- Rh$_{3}$Ni$_{4}$, (001) surface slab, about 12 Å thick ({100} on the underlying cubic axes), with Ru for the outermost Rh: r²SCAN net spin moment 0.78 μ_B/atom
- SrMnNiGe2 [I-4m2], (100) surface, 4.1 Å film: GGA-PBEsol workfunction 3.32 eV
- ZrMnZn4 [F-43m], neutral Mn vacancy, 24-atom cell: r2SCAN+rVV10 near-Fermi-level density of states (DOS, window half-width ≈ 0.4 eV) 0.545 states/eV per atom, DOS spin polarization near E$_{F}$ -22.10 %, largest atomic spin magnetic moment 3.631 μ_B
- ordered Sr$_{1.5}$Ca$_{0.5}$Zn, (110) surface slab, about 8 Å thick, with Cd for the outermost Ca: WC workfunction 1.31 eV
- Ag$_{2}$HgGeS$_{2}$Te$_{2}$ [C2, No. 5]: HSE12 average electron effective mass 0.11 m_e
- γ-MnO$_{2}$ (001) surface [C2/m, No. 12], 6.0 Å film: PBEsol+DMFT (remark: not the ground state) maximum PM-phase persistent d-shell moment 2.910 μ_B, largest instantaneous d-electron local moment 3.111 μ_B
- Y2Pt5Si2 [P4/mmm], neutral Pt vacancy (next to 2 Si), 36-atom cell, from the pure elements: PET-MAD-S 1.6 (machine-learned potential) energy of formation 1.89 eV
- NiAu$_{2}$Sn$_{4}$ [C2/m, No. 12]: SevenNet-0 (machine-learned potential) formation energy per atom -0.21 eV atom⁻¹
- ZrTiWTe6 [P312]: rev-vdW-DF2 near-Fermi-level density of states (DOS, window half-width ≈ 0.4 eV) 0.624 states/eV per atom
- Ni$_{4}$AuAl$_{3}$ [P4/mmm, No. 123], neutral Ni-on-Al antisite defect (site 3 of 3), 32-atom cell, from the pure elements: GGA-PBEsol energy of formation 1.27 eV
- NaTl$_{2}$AlF$_{6}$ [Fm-3m, No. 225]: HSEsol+SOC computed band gap 5.35 eV
- MgO2 [Pa-3], Ni substituting for Mg, 1 in 16: DD-PBE0 computed largest energy gap near the Fermi level 7.850 eV, computed gap between the highest occupied and lowest unoccupied levels 7.850 eV, M$_{tot}$ per cell 2 μ_B, largest atomic spin magnetic moment 1.771 μ_B; vs lab value: MgO2 (Pa-3): optical gap 4.41 eV (nanostructure, UV-Vis absorption)